Q: What does r²SCAN give for Zr2SnBaO6 in Imm2?
A: The mean electron effective mass is 0.66 m_e.

Task: estimate the HSE06 result for InSc2YN4 in I4/mmm.
Answer: theoretical band gap 1.63 eV

Q: What does vdW-DF2 give for CrB-type ZrSi?
A: The volume is 18.6 Å³/atom.
In the lab, it shows a volume of 17.49 Å³/atom (diffraction).

Task: estimate the r²SCAN result for Cd2Hg3Zn3Te8 in P3m1.
Answer: density 6.468 g/cm³, mean distance to the nearest neighbour 2.737 Å, lattice constant a 4.507 Å, lattice constant c 29.82 Å and mean distance from the Te site to its 4 nearest neighbours 2.774 Å

Task: estimate the r²SCAN result for InSb3N2As2 in P3m1.
Answer: formation energy 0.39 eV/atom

Task: estimate the PBEsol result for HgAg2SiSeTe3 in Cm.
Answer: shear modulus (Hill average) 13.06 GPa, Young's modulus (Hill average) 35.49 GPa, Poisson's ratio (Hill average) 0.359, longitudinal speed of sound in a polycrystal 3.023 km/s, transverse speed of sound in a polycrystal 1.419 km/s and elastic Debye temperature 154.8 K

Task: estimate the PBEsol result for HfNi2B2 in I4/mmm.
Answer: volume 10.0 Å³/atom

Q: What does LDA give for SnGeO4 in Cmmm (remark: without LO-TO splitting)?
A: The highest zone-center phonon frequency is 792 cm-1.